Computed values

At the MS0 level, ZrTeS4 (P2/m) (remark: doubtful) shows an average electron effective mass of 0.29 m_0.

At the MACE-MPA-0+D3(BJ) (machine-learned potential) level, C4H5F2NO2 (P21/c, #14) (P = 1.5 GPa) (remark: doubtful: it relaxed to a cell whose proportions differ from the given one's by over 8%) shows a mean atomic volume of 9 A^3/atom. When C4H5F2NO2 (P21/c) at ambient pressure is measured, the volume is 9.49 Å³/atom (293 K, diffraction).